{"formula": "monoclinic InGa7Al2As10", "sg": "No. 6", "xc": "PET-OMat-S (machine-learned potential)", "bulk modulus [GPa]": 59}
{"formula": "trigonal Mn2P2As3Cl3", "sg": "No. 157", "case": "sheet, 1 ML", "xc": "GGA-PBEsol", "remark": "doubtful: it includes the strain energy of another functional's geometry", "formation energy [eV atom⁻¹]": -0.20}
{"formula": "tetragonal CuPN2 (110) surface", "sg": "No. 122", "case": "7.7 Å thick film", "xc": "r²SCAN", "surface formation energy [J m-2]": 1.65}
{"formula": "In2GaSe4", "sg": "P3m1", "case": "sheet, 1 layer", "xc": "rVV10", "density of states within about 0.2 eV of the Fermi energy [states/eV per atom]": 0.433}
{"formula": "tetragonal Na6AsPS8", "sg": "No. 81", "case": "neutral As-on-S antisite defect (As_S) (next to 1 P), relative to the pure elements, supercell of 32 atoms", "xc": "DFT-LDA", "remark": "doubtful: it includes the strain energy of another functional's geometry", "formation enthalpy [eV]": 2.54}
{"formula": "monoclinic Co2Cu", "sg": "No. 10", "xc": "EAM (force field)", "minimum optical phonon frequency ω_min at the Γ point (imaginary modes negative) [cm⁻¹]": 106.5}
{"formula": "trigonal Si4Ge2CSn", "sg": "No. 156", "xc": "DFT-LDA", "density of states within about 0.4 eV of the Fermi energy [states/eV per atom]": 0.172}
{"formula": "monoclinic Al4GeO8 (001) surface", "sg": "No. 12", "case": "7.6 Å thick film", "xc": "AM05", "calculated band gap E_g [eV]": 1.54}
{"formula": "monoclinic MgSnSi2O6", "sg": "No. 15", "xc": "MACE-MPA-0 (machine-learned potential)", "formation energy [eV atom⁻¹]": -2.62}
{"formula": "tetragonal Ru2Fe4Co5Ni", "sg": "No. 139", "xc": "r²SCAN", "density of states within about 0.4 eV of the Fermi energy [states/eV per atom]": 0.991, "degree of spin polarisation around E_F [%]": -40.95, "largest local magnetic moment (spin contribution) [Bohr magnetons]": 2.879}
{"formula": "monoclinic lanthanum orthoniobate (LaNbO4)", "sg": "No. 13", "xc": "GGA-PBEsol", "average volume per atom [A^3/atom]": 13.5, "lab value": "LaNbO4 (C2/c): volume 13.85 Å³/atom (diffraction)"}
{"formula": "CoPd", "case": "(11-20) film, approx. thickness 8 Å, Fe instead of the outermost Pd", "xc": "GGA-PBE", "WF [eV]": 4.03}